Calculated properties

Formula & Space group & Case & Functional & Remark & Result & experiment \\
\hline
LaPt2B2C & I4/mmm & - & r2SCAN meta-GGA & - & density of states within about 0.2 eV of the Fermi level 0.337 states/eV per atom; Drude plasma energy (mean over directions) 4.893 eV; Drude plasma energy (in the basal plane) 4.687 eV; Drude plasma energy (along c) 5.281 eV; resistivity times mean free path, ρλ (mean over directions) 12.85 10⁻¹⁶ Ω m²; resistivity times mean free path, ρλ (in the basal plane) 14.14 10⁻¹⁶ Ω m² & - \\
C15 LaNi2 & Fd-3m & - & GGA-PBE & - & density of states within about 0.2 eV of the Fermi level 0.589 states/eV per atom & - \\
NbRuRhGa intermetallic & P4mm & - & r2SCAN+D3(BJ) & - & density of states within about 0.2 eV of the Fermi level 0.627 states/eV per atom; mean Fermi velocity 4.092 10⁵ m/s & - \\
Ti2InC MAX phase & - & -1% biaxial strain in the (0001) plane & r2SCAN meta-GGA & - & density of states within about 0.2 eV of the Fermi level 0.290 states/eV per atom; energy relative to the unstrained cell 3.358 meV/atom; mean in-plane stress, positive in tension -3.647 GPa & - \\
HfTiC (hafnium titanium carbide) & R3m & - & PW91 & - & density of states within about 0.2 eV of the Fermi level 0.583 states/eV per atom; mean Fermi velocity 3.225 10⁵ m/s; Drude plasma energy (mean over directions) 3.742 eV; Drude plasma energy (in the basal plane) 4.018 eV; Drude plasma energy (along c) 3.119 eV; resistivity times mean free path, ρλ (mean over directions) 13.24 10⁻¹⁶ Ω m² & - \\
HfC2 & P6/mmm & - & PW91 & - & density of states within about 0.2 eV of the Fermi level 0.280 states/eV per atom; mean Fermi velocity 8.768 10⁵ m/s & - \\
TaWMo intermetallic & I4mm & - & GGA-PBEsol & - & density of states within about 0.2 eV of the Fermi level 0.377 states/eV per atom; mean Fermi velocity 8.263 10⁵ m/s; Drude plasma energy (mean over directions) 7.006 eV; Drude plasma energy (in the basal plane) 7.218 eV; Drude plasma energy (along c) 6.562 eV; resistivity times mean free path, ρλ (mean over directions) 9.333 10⁻¹⁶ Ω m² & - \\
Ti2NbCN2 & I4/mmm & on the lattice of Ti2VCN2 & DFT-LDA & - & density of states within about 0.2 eV of the Fermi level 0.301 states/eV per atom & - \\
TiTaRu2 intermetallic & P-6m2 & - & GGA-PBE & - & density of states within about 0.2 eV of the Fermi level 0.985 states/eV per atom; mean Fermi velocity 3.436 10⁵ m/s & - \\
TaV2CN2 & P3m1 & - & GGA-PBEsol & - & density of states within about 0.2 eV of the Fermi level 0.508 states/eV per atom; shear modulus (Hill average) 217.2 GPa; Young's modulus (Hill average) 534.6 GPa; elastic constant C11 592.0 GPa; elastic constant C12 205.6 GPa; elastic constant C13 137.0 GPa & - \\
LaNi2Ge2 (lanthanum nickel germanide) & I4/mmm & - & GGA-PBE & - & density of states within about 0.2 eV of the Fermi level 0.805 states/eV per atom & - \\
VWCP & R3m & - & DFT-LDA & - & density of states within about 0.2 eV of the Fermi level 0.512 states/eV per atom; mean Fermi velocity 3.491 10⁵ m/s & - \\
fcc Ca & - & -1% biaxial strain in the (111) plane & GGA-PBE & - & density of states within about 0.2 eV of the Fermi level 1.185 states/eV per atom; mean Fermi velocity 4.038 10⁵ m/s; Drude plasma energy (mean over directions) 4.411 eV; Drude plasma energy (in the basal plane) 4.375 eV; Drude plasma energy (along c) 4.482 eV; resistivity times mean free path, ρλ (mean over directions) 11.40 10⁻¹⁶ Ω m² & - \\
AgAl3 intermetallic & P-6m2 & - & PBE+D3(BJ) & - & density of states within about 0.2 eV of the Fermi level 0.325 states/eV per atom; mean Fermi velocity 10.38 10⁵ m/s & - \\
LaAl2Ge2 (lanthanum aluminum germanide) & P-3m1 & - & GGA-PBEsol & - & density of states within about 0.2 eV of the Fermi level 0.366 states/eV per atom; Drude plasma energy (mean over directions) 4.401 eV; Drude plasma energy (in the basal plane) 5.182 eV; Drude plasma energy (along c) 2.097 eV; resistivity times mean free path, ρλ (mean over directions) 17.59 10⁻¹⁶ Ω m²; resistivity times mean free path, ρλ (in the basal plane) 13.04 10⁻¹⁶ Ω m² & - \\
RuIrPtCu intermetallic & P3m1 & - & GGA-PBEsol & - & density of states within about 0.2 eV of the Fermi level 0.995 states/eV per atom; mean Fermi velocity 4.137 10⁵ m/s; shear modulus (Hill average) 110.2 GPa; Young's modulus (Hill average) 292.0 GPa; elastic constant C11 508.6 GPa; elastic constant C12 187.4 GPa & - \\
YTiSn & P4/nmm & - & r2SCAN meta-GGA & doubtful: the average over energy may be far from the value at the Fermi level itself, and can even change the other way & density of states within about 0.2 eV of the Fermi level 0.956 states/eV per atom & - \\
RuCuNb2 intermetallic & P4/mmm & - & revPBE & - & density of states within about 0.2 eV of the Fermi level 0.799 states/eV per atom; mean Fermi velocity 3.318 10⁵ m/s & - \\
AlB2-type ZrB2 & P6/mmm & at 2.5 GPa & GGA-PBEsol & - & density of states within about 0.2 eV of the Fermi level 0.097 states/eV per atom; Drude plasma energy (mean over directions) 4.494 eV; Drude plasma energy (in the basal plane) 4.566 eV; Drude plasma energy (along c) 4.345 eV; resistivity times mean free path, ρλ (mean over directions) 22.56 10⁻¹⁶ Ω m²; resistivity times mean free path, ρλ (in the basal plane) 21.84 10⁻¹⁶ Ω m² & - \\
Li & Im-3m & -2.25% biaxial strain in the (111) plane, other dimensions held & GGA-PBE & - & density of states within about 0.2 eV of the Fermi level 0.476 states/eV per atom; mean Fermi velocity 8.335 10⁵ m/s; Drude plasma energy (mean over directions) 6.824 eV; Drude plasma energy (in the basal plane) 6.855 eV; Drude plasma energy (along c) 6.761 eV; resistivity times mean free path, ρλ (mean over directions) 9.132 10⁻¹⁶ Ω m² & unstrained Li (Im-3m): plasma energy = 6.4 eV (Drude fit to optical data) \\
ordered TiNb0.5Ta0.5N2 & Cmmm & on the lattice of Ti2NbVN4 & GGA-PBEsol & - & density of states within about 0.2 eV of the Fermi level 0.382 states/eV per atom & - \\
C15 HfNi2 & Fd-3m & - & r2SCAN meta-GGA & - & density of states within about 0.2 eV of the Fermi level 0.562 states/eV per atom & - \\
BeSnS2 (beryllium tin sulfide) & P3m1 & on the lattice of BeZnS2 & DFT-LDA & - & density of states within about 0.2 eV of the Fermi level 0.303 states/eV per atom & - \\
CuIr intermetallic & P4/mmm & - & GGA-PBE & - & density of states within about 0.2 eV of the Fermi level 1.517 states/eV per atom; Drude plasma energy (mean over directions) 7.536 eV; Drude plasma energy (in the basal plane) 8.108 eV; Drude plasma energy (along c) 6.238 eV; resistivity times mean free path, ρλ (mean over directions) 4.367 10⁻¹⁶ Ω m²; resistivity times mean free path, ρλ (in the basal plane) 4.015 10⁻¹⁶ Ω m² & - \\
hexagonal ReB2 & P63/mmc & -1% uniaxial strain along [0001] & GGA-PBE & - & density of states within about 0.2 eV of the Fermi level 0.210 states/eV per atom; energy relative to the unstrained cell 2.883 meV/atom; uniaxial stress, positive in tension -10.19 GPa & - \\
D022 NbAl3 & - & - & PBEsol+SOC & - & density of states within about 0.2 eV of the Fermi level 0.161 states/eV per atom; mean Fermi velocity 2.860 10⁵ m/s & - \\
rock-salt LaTe & Fm-3m & - & WC & - & density of states within about 0.2 eV of the Fermi level 0.685 states/eV per atom; mean Fermi velocity 6.470 10⁵ m/s; Drude plasma energy (mean over directions) 4.966 eV; resistivity times mean free path, ρλ (mean over directions) 13.72 10⁻¹⁶ Ω m² & - \\
Hf2TaC2N & P-3m1 & - & DFT-LDA & - & density of states within about 0.2 eV of the Fermi level 0.244 states/eV per atom & - \\
TiAl intermetallic & I41/amd & - & GGA-PBE & - & density of states within about 0.2 eV of the Fermi level 0.561 states/eV per atom; mean Fermi velocity 3.044 10⁵ m/s & - \\
Nb2CAs MAX phase & P63/mmc & - & GGA-PBE & - & density of states within about 0.2 eV of the Fermi level 0.360 states/eV per atom & - \\
beta-Sn & I41/amd & - & GGA-PBEsol & - & density of states within about 0.2 eV of the Fermi level 0.468 states/eV per atom; mean Fermi velocity 12.92 10⁵ m/s; elastic constant C11 64.25 GPa; elastic constant C12 70.46 GPa; elastic constant C13 35.06 GPa; elastic constant C33 95.94 GPa & C11 = 75.29 GPa (white tin, single crystal, 288 K), C12 = 57.9 GPa (β, single crystal, 77 K), C13 = 39.1 GPa (tetragonal, single crystal, 298 K), C33 = 87 GPa (β (bct)) \\
LaPt2 intermetallic & Fd-3m & on the lattice of YPt2 & r2SCAN meta-GGA & - & density of states within about 0.2 eV of the Fermi level 0.349 states/eV per atom; Drude plasma energy (mean over directions) 3.203 eV; resistivity times mean free path, ρλ (mean over directions) 23.54 10⁻¹⁶ Ω m² & - \\